When Bi2Te3 (R-3m) is measured, the volume is 33.87 Å³/atom (diffraction). We ran PET-OMAD-S+D3(BJ) (machine-learned potential) on Bi2Te3 [P-3m1] and found that its volume is 32.1 Å³/atom.
We ran r²SCAN on Hf$_3$MoN$_3$ [R3m, #160] (at 1.5 GPa) and found that its unit cell dimension a is 3.121 Å, its lattice constant c is 31.46 Å, its density ρ is 12.64 g/cm³, its average nearest-neighbor distance ⟨d$_{NN}$⟩ is 2.206 Å, its shortest bond length from Hf to its first coordination sphere is 2.187 Å and its first-shell Hf bond distance (max.) is 2.280 Å.
We ran r²SCAN on Ba$_2$CdSe$_3$ [Pnma, #62] (on the lattice of Ba2CdS3) and found that its theoretical band-gap energy is 2.22 eV.
We ran PBEsol on anti-rutile Ti$_2$N (-1.2% biaxial strain in the (110) plane) and found that its density of states within about 0.2 eV of the Fermi energy is 0.466 states/eV per atom, its strain energy per atom is 5.712 meV per atom and its mean in-plane stress (negative in compression) is -6.353 GPa.